DFT results

## LaBiO in P4/nmm, compare: mixture
DFT-PBEsol results
PBEsol equilibrium volume: 23.96 A^3/atom
E<sub>f</sub> (PBEsol): -2.246 eV per atom

## yttrium dialuminide in I4<sub>1</sub>/amd, no. 141, compare: structure
DFT-PBEsol results
PBEsol equilibrium volume: 22.03 A^3/atom
E<sub>f</sub> (PBEsol): -0.398 eV per atom
experiment: YAl2 (Fd-3m): formation enthalpy = -160 kJ/mol (give or take 0.026, at 298 K, by high-temperature Calvet calorimetry)